Simulation summary

ZnMg₄Ca₂ (R-3m, no. 166) by HSE06 hybrid DFT -> calculated energy gap 0.00 eV
MoMg₃N₃ (001) (Cmcm, no. 63), 6.7 Å film by PET-OMAD-S (machine-learned potential) -> surface energy 0.91 J/m2
Pd₅CoFe₆ (001) (Immm, no. 71), 16.8 Å film by r2SCAN meta-GGA -> mean density of states in a window of roughly ±0.2 eV centred on E_F 0.703 states/eV per atom, spin polarization around the Fermi energy -68.35 %, largest local spin magnetic moment μ_spin 3.323 μ_B
Sn₈AgAu₆ (R-3, no. 148) by r2SCAN+SOC -> mean density of states in a window of roughly ±0.4 eV centred on E_F 0.389 states/eV per atom
InNaK₂Br₄ (P2/m, no. 10) by r2SCAN meta-GGA -> cell parameter a 7.867 angstrom, b lattice parameter 4.568 angstrom, unit cell dimension c 8.024 angstrom
Al₂ZnAu₂La (C2/m, no. 12), substitutional Ni impurity at the Au site (Ni_{Au}), 1 in 8 by MACE-MPA-0 (machine-learned potential) -> substitution energy 0.40 eV
Rh2CuAl8 (C2/m), (010) surface, 20.4 Å film by r2SCAN meta-GGA -> surface energy 1.13 J/m2
AuSrP (11-20) (P-6m2, no. 187), 6.4 Å film by HSE06 hybrid DFT -> calculated lowest direct bandgap 0.487 eV
GaIn₃Sc₂N₆ (Pm, no. 6), neutral vacancy on the N sublattice (V_{N}) (next to 5 In and 1 Sc), 24-atom cell, from the pure elements by HSE06 hybrid DFT (remark: doubtful: it includes the strain energy of another functional's geometry) -> formation energy 2.04 eV
SiSe₂ (P-4m2, no. 115), 2D sheet, 1 layer by DFT-LDA -> IP 4.61 eV
Cu₃SbTe₄ (Pmn2₁, no. 31) by r2SCAN+D3(BJ)-ATM -> mean density of states in a window of roughly ±0.4 eV centred on E_F 0.366 states/eV per atom
AuCu4Sn (F-43m), neutral Au-on-Sn antisite, 24-atom cell by GGA-PBEsol -> mean density of states in a window of roughly ±0.4 eV centred on E_F 0.355 states/eV per atom
ZnKP (P-6m2, no. 187) by DFT-LDA -> mean atomic volume 23.0 A^3/atom [lab value: ZnKP (P63/mmc): volume = 24.48 Å³/atom (diffraction)]
GaZn₃Hf₂ (Fmmm, no. 69) by vdW-DF3-opt1 -> mean density of states in a window of roughly ±0.4 eV centred on E_F 0.460 states/eV per atom
B4C (Cm), Ge substituting for C (site 1 of 3), 1 in 12 by HSE06 hybrid DFT (remark: doubtful: it includes the strain energy of another functional's geometry) -> substitution energy 2.31 eV
Al₂Te₂BrI (Cm, no. 8), substitutional Bi impurity at the Te site (Bi_{Te}) (site 1 of 2), 1 in 12 by HSE06+D3(BJ) (remark: doubtful: it includes the strain energy of another functional's geometry) -> substitution energy 2.47 eV
ScRhZn4 (F-43m), neutral Zn-on-Rh antisite, 24-atom cell, from the pure elements by optB86b-vdW (remark: doubtful: it includes the strain energy of another functional's geometry) -> formation energy 2.80 eV
Ni₃PdGeSi (P3m1, no. 156) by PET-OMat-S (machine-learned potential) -> mean atomic volume 12.3 A^3/atom
AuAg₃K₄C₈ (Fmmm, no. 69) by DFT-LDA (remark: doubtful: it includes the strain energy of another functional's geometry) -> mixing enthalpy with respect to P42/mmc KAgC₂ and P42/mmc KAuC₂ -1.745 meV per atom
CuMg₃Sr (P2₁/m, no. 11) by GGA-PBEsol -> ΔE_f -0.04 eV per atom
Co₄NbTi₂Ge₄ (Immm, no. 71) by MACE-MPA-0 (machine-learned potential) -> compression modulus 184 GPa
RhPdCaGe₂ (I-4m2, no. 119), neutral Ca self-interstitial (Caᵢ), 25-atom cell by optB88-vdW -> mean density of states in a window of roughly ±0.4 eV centred on E_F 0.454 states/eV per atom
Mg6ZnGa (C2/m), neutral Mg vacancy (next to 1 Ga, 10 Mg and 1 Zn), 32-atom cell by r2SCAN meta-GGA -> mean density of states in a window of roughly ±0.4 eV centred on E_F 0.376 states/eV per atom
Sn₂La₂Sr (100) (P4/mbm, no. 127), 9.0 Å film by r2SCAN+SOC -> work function 2.65 eV
Hf₄BN₂ (Cmcm, no. 63), neutral interstitial H atom (Hᵢ), 42-atom cell by HSE06 hybrid DFT (remark: doubtful: the average over energy may be far from the value at the Fermi level itself, and can even change the other way) -> mean density of states in a window of roughly ±0.4 eV centred on E_F 0.242 states/eV per atom
AgSAsO (P21), neutral As-on-S antisite (site 1 of 2), 32-atom cell by r2SCAN meta-GGA -> mean radial displacement of the defect's first coordination shell (positive outward) 0.062 angstrom, largest atomic shift in the host crystal 1.443 angstrom
Pd₃K₂Te₄ (001) (Fmmm, no. 69), 13.5 Å film by r2SCAN meta-GGA -> surface energy 0.09 J/m2
Mo₂SeTe₃, neutral vacancy on the Te sublattice (V_{Te}) (site 2 of 3) in a sheet, 36-atom cell, from the pure elements by HSE06 hybrid DFT (remark: doubtful: it includes the strain energy of another functional's geometry) -> formation energy 1.55 eV
Zn₃BeTe₄ (P-43m, no. 215) by r2SCAN meta-GGA -> Hill shear modulus 29.15 GPa, modulus of elasticity (Hill average) 73.85 GPa, elastic stiffness c11 78.96 GPa, elastic stiffness c12 39.70 GPa, elastic stiffness c44 37.99 GPa, Poisson's ratio (Voigt–Reuss–Hill average) 0.267
Al₂In₂AsSb₃ (P3m1, no. 156) by GGA-PBEsol -> compression modulus 51 GPa
Pd₈Pt₂Rh (C2/m, no. 12) by GGA-PBEsol -> mean density of states in a window of roughly ±0.4 eV centred on E_F 1.657 states/eV per atom, Hill shear modulus 65.14 GPa, modulus of elasticity (Hill average) 178.4 GPa, Poisson's ratio (Voigt–Reuss–Hill average) 0.370, polycrystalline P-wave velocity 4.746 km/s, v_t (polycrystal) 2.159 km/s
La2ScPt3Si4 (P-4m2) by GGA-PBEsol -> mean density of states in a window of roughly ±0.4 eV centred on E_F 0.436 states/eV per atom